First-principles data

Crystal & Space group & Theory & Result & lab value \\
\hline
ScCrO3 & R-3 & HSE & calculated lowest direct bandgap 4.78 eV & - \\
K2Mg3SiP4 & C222 & HSE & calculated lowest direct bandgap 2.48 eV & - \\
Ag8Zn3Sc4VF28 & P-1 & r2SCANh & calculated lowest direct bandgap 0.46 eV; crystallographic density D_x 4.95 g/cm^3; signed distance to the hull of all other phases (positive above) 51 meV atom⁻¹ & - \\
K4ZnAs2 (potassium zinc arsenide) & R-3m & r2SCANh & calculated lowest direct bandgap 1.60 eV; calculated band gap with SOC 1.53 eV; crystallographic density D_x 2.42 g/cm^3; signed distance to the hull of all other phases (positive above) -63 meV atom⁻¹ & - \\
orthorhombic calcium bismuth tantalate & - & HSE & calculated lowest direct bandgap 4.30 eV; calculated band gap with SOC 4.04 eV & - \\
AuInSe2 (gold indium selenide) & I-42m & r²SCAN & calculated lowest direct bandgap 2.10 eV & - \\
K2ZnTe2 (potassium zinc telluride) & Ibam & HSE & calculated lowest direct bandgap 3.09 eV; calculated band gap with SOC 2.63 eV & band gap = 3.0 eV (powder, optical) \\
cubic GaMo4Se8 & - & HSE & calculated lowest direct bandgap 0.90 eV & - \\
ScSbTe3 & Pnma & HSE & calculated lowest direct bandgap 1.18 eV & - \\
Zr3SnO8 (zirconium tin oxide) & P-43m & HSE & calculated lowest direct bandgap 5.81 eV; calculated band gap with SOC 5.77 eV & - \\
PuNbO4 (plutonium niobium oxide) & C2/c & HSE & calculated lowest direct bandgap 2.91 eV; crystallographic density D_x 8.42 g/cm^3; signed distance to the hull of all other phases (positive above) -145 meV atom⁻¹ & density = 8.29 g/cm³ (monoclinic) \\
Cd3Te2Se & Cmc2_1 & HSE & calculated lowest direct bandgap 1.57 eV & - \\
NaLiS (sodium lithium sulfide) & P4/nmm & HSE & calculated lowest direct bandgap 4.28 eV & - \\
SrIn2P2 (strontium indium phosphide) & P6_3/mmc & HSE & calculated lowest direct bandgap 0.97 eV; calculated band gap with SOC 0.96 eV; crystallographic density D_x 4.79 g/cm^3; signed distance to the hull of all other phases (positive above) -61 meV atom⁻¹ & - \\
SrYCl5 (strontium yttrium chloride) & C2/c & HSE & calculated lowest direct bandgap 5.37 eV & - \\
Sr2MgTeO6 & I4/m & HSE & calculated lowest direct bandgap 4.64 eV & - \\
Al4SnC4 (aluminum tin carbide) & P6_3mc & HSE & calculated lowest direct bandgap 2.39 eV; calculated band gap with SOC 1.42 eV & - \\
Bi4GeSe7 & P-3m1 & HSE & calculated lowest direct bandgap 0.86 eV; calculated band gap with SOC 0.23 eV & - \\
Ga2GeTe & I-42d & HSE & calculated lowest direct bandgap 0.96 eV; crystallographic density D_x 5.27 g/cm^3; signed distance to the hull of all other phases (positive above) -18 meV atom⁻¹ & - \\
Cu2ScO4 (copper scandium oxide) & C2/c & r²SCAN & calculated lowest direct bandgap 0.55 eV & - \\
ZnWO4 (zinc tungstate) & P2/c & HSE06+D3 & calculated lowest direct bandgap 4.56 eV; calculated band gap with SOC 4.52 eV; crystallographic density D_x 8.03 g/cm^3; signed distance to the hull of all other phases (positive above) -51 meV atom⁻¹ & density = 7.87 g/cm³ \\
GaAlN2 (gallium aluminum nitride) & Pna2_1 & r2SCANh & calculated lowest direct bandgap 4.38 eV; calculated band gap with SOC 4.38 eV; crystallographic density D_x 4.79 g/cm^3; signed distance to the hull of all other phases (positive above) 2 meV atom⁻¹ & - \\
KZn4P3 (potassium zinc phosphide) & R-3m & HSE & calculated lowest direct bandgap 1.44 eV & - \\
LiTl3Mo2O8 (lithium thallium molybdenum oxide) & P6_3mc & HSE & calculated lowest direct bandgap 5.04 eV; calculated band gap with SOC 4.71 eV; crystallographic density D_x 6.10 g/cm^3; signed distance to the hull of all other phases (positive above) 0 meV atom⁻¹ & - \\